First-principles data

Compound	Space group	System	Functional	Remark	Computed band gap [eV]	measured
Ti₄C₃N	R3̄m	(0001)-plane biaxial strain: -0.75%	AM05	-	0.00	-
GaSe	-	atomically thin sheet, isotropic in-plane strain of +2%	revPBE	-	1.78	-
chalcopyrite CdSnSb₂	-	(001)-plane biaxial strain: +0.75%	mBJ	-	0.00	-
In₆P₃As₂Sb	P4̄m2	uniaxial [110] strain of -3.6%, laterally clamped	DFT (PBEsol)	-	0.00	-
MgZn₂O₃	Pmm2	-	DFT (PBEsol)	-	1.20	MgZn2O3 (alloy, P63mc): band gap 3.99 eV (film, optical transmission)
ThCr2Si2-type BaCo₂As₂	-	ferromagnetic (100) sheets with alternating magnetization	LAK	-	0.00	BaCo2As2 (I4/mmm): band gap 0 eV (metallic, no gap)
CuInPI	I2₁2₁2₁	-	HSE06 hybrid DFT	doubtful: the step to a band edge, which was taken from another method's bands, may not hold here	1.06	-
KLiTa₂O₆	R3	at 3 GPa	HSE06@PBE	-	4.82	-